compound & symmetry & case & method & remark & result & measured \\
\hline
ZrO2 & P42/nmc, no. 137 & - & WC & - & compression modulus 204 GPa & ZrO2 (P21/c): bulk modulus = 187 GPa (single crystal, average of single-crystal elastic constants from Brillouin scattering) \\
Nb & Im-3m & - & DFT (LDA) & - & density ρ 9.020 g/cm^3; average nearest-neighbor distance ⟨dNN⟩ 2.811 Å; unit-cell parameter a 3.246 Å; Nb-site bond length averaged over the 8 nearest neighbours 2.811 Å & density = 8.57 g/cm³ (cubic, 298 K), a = 3.294 Å (bcc, 293 K, X-ray diffraction) \\
TaTi3Si2Ge2 & Pmmm, no. 47 & uniaxial strain ε = +4.5% along [010] & DFT-r2SCAN & - & average volume per atom 16.0 Å^3/atom & - \\
Hf5CN4 & I4/m, no. 87 & - & PET-OMat-S (machine-learned potential) & - & Hill shear modulus 150.1 GPa; Young's modulus E in the Hill approximation 375.5 GPa; C11 483.6 GPa; C12 145.3 GPa; C13 118.0 GPa; C33 529.5 GPa & - \\
K2PdCl4 & P4/mmm, no. 123 & - & PET-OMAD-S+D3(BJ) (machine-learned potential) & - & average volume per atom 26.4 Å^3/atom & volume = 28.77 Å³/atom (diffraction) \\
ordered Zr0.5Ti0.5SnS4 & - & nanosheet & DFT-r2SCAN & - & CBM depth below vacuum 5.75 eV & - \\
InAlAsSb & P-4m2 & - & DFT-r2SCAN & without LO-TO splitting & maximum zone-center phonon frequency (no LO-TO splitting) 340 cm-1 & - \\
Ba2SnTiO6 & Fm-3m, no. 225 & +2% biaxial strain in (001), no Poisson relaxation & PBE0 & - & computed band-gap energy 4.49 eV & - \\
ordered Sn0.125Ge0.125Si0.75 & P-42m, no. 111 & under 0.5 GPa pressure & SevenNet-0 (machine-learned potential) & without LO-TO splitting & maximum zone-center phonon frequency (no LO-TO splitting) 404 cm-1 & - \\
Hf2ZrNiSi4 & Pm, no. 6 & uniaxial strain ε = +1% along [010] & optB88-vdW & - & average DOS within approximately ±0.2 eV of the Fermi level 0.514 states/eV per atom & - \\
SnPbGe2Se4 & Pm, no. 6 & (001)-plane biaxial strain: +0.75% & rVV10 & - & average volume per atom 27.7 Å^3/atom & - \\
CrTaS4 & P-6m2, no. 187 & (0001)-plane biaxial strain: +4.5% & rev-vdW-DF2 & - & computed band-gap energy 0.00 eV & - \\
As2ScB3N6 & P3m1, no. 156 & under 8 GPa pressure & GFN1-xTB (tight binding) & - & average DOS within approximately ±0.4 eV of the Fermi level 0.412 states/eV per atom & - \\
Li2VNbO6 & R-3, no. 148 & - & DFT-PBEsol & - & density ρ 4.299 g/cm^3; average nearest-neighbor distance ⟨dNN⟩ 1.904 Å; unit-cell parameter a 5.093 Å; c-axis length 13.09 Å; V-site bond length averaged over the 6 nearest neighbours 1.866 Å & - \\
ordered HgS0.5Se0.5 & Cm, no. 8 & - & PET-OMAD-S (machine-learned potential) & without LO-TO splitting & maximum zone-center phonon frequency (no LO-TO splitting) 263 cm-1 & - \\
In2Ga2N3As & Pm & -0.75% uniaxial strain along [100] & GFN1-xTB (tight binding) & - & average volume per atom 16.9 Å^3/atom & - \\